DFT results

formula; space group; case; theory; remark; result; experimental value
ordered SnSe0.5Te0.5; -; nanosheet; r²SCAN; doubtful: the k-points may have missed a band edge, or a crossing of bands; hole effective mass m_h* harmonically averaged over directions 0.088 m_0; -
YAl2N3; P-3m1; using the YSc2N3 cell parameters; PBE; -; computed energy band gap 1.07 eV; -
WVGeSi3; P4mm; -; SevenNet-l3i5 (machine-learned potential); -; frequency of the lowest Γ-point optical mode (negative values denote imaginary frequencies) 135.6 1/cm; -
HfZrO3Te; Pmm2; -; GW (G0W0@PBE); -; computed energy band gap 1.46 eV; -
h-BN; -; +2% uniaxial deformation along [0001]; r2SCAN+rVV10; -; effective mass of electrons 0.57 m_0; -
Cs2NaPb3I9; P-3m1; -; PET-OMAD-S (machine-learned potential); -; E_form -1.02 eV atom⁻¹; -
413 MAX phase Ti4AlN3; -; (0001) plane strained biaxially by +3%; GFN1-xTB (tight binding); -; atomic volume 10.6 A^3/atom; unstrained Ti4AlN3 (P63/mmc): volume 11.33 Å³/atom (diffraction)
MgCdZnSe3; P3m1; -; HSE06@PBE; -; computed minimum direct energy gap 1.962 eV; -